First-principles data

crystal & symmetry & system & theory & electron affinity [eV] & measured \\
\hline
BiSeI (bismuth selenoiodide) & Pnma, #62 & (010) surface plane, slab thickness = 6.3 Å & r2SCAN meta-GGA & 4.1 & BiSeI (Pnma): electron affinity = 4.1 eV (film, UPS ionisation energy minus the measured optical gap) \\